Sc2AsTe (space group #160) | r2SCAN | volume 23.0 Å³/atom
trigonal selenium (space group #152) | PET-OMat-S+D3(BJ) (machine-learned potential) | volume 25.3 Å³/atom; vs experiment: volume 27.26 Å³/atom (diffraction)
CuGaSTe (space group I212121) | optPBE-vdW | volume 23.9 Å³/atom
InGa3Sb2As2 (space group #156) | PBEsol | volume 27.0 Å³/atom
Ru3Zn2Ge (space group P2/m) | PBEsol | volume 13.3 Å³/atom
TiMoCu (space group P4/nmm) | vdW-DF2 | volume 15.7 Å³/atom
CaLaIn4 (space group Imm2), -2% uniaxial strain along [100] | r2SCAN+D3(BJ)-ATM | volume 27.3 Å³/atom
AgAu3Br3I (space group #8) | HSE06 | volume 38.8 Å³/atom